1. TaAlBa2O6 (P6_3mc, #186): hybrid DFT (HSE06) calculated E_g^dir 5.07 eV, calculated band gap in the presence of spin-orbit coupling 5.03 eV, ρ_calc 7.42 g/cm^3, decomposition energy (negative if stable) 25 meV atom⁻¹
2. Zn2MgO3 (P6_3mc, #186): hybrid DFT (HSE06) calculated E_g^dir 3.14 eV [experimental value: Zn2MgO3 (alloy, P63mc): band gap = 3.99 eV (film, optical transmission)]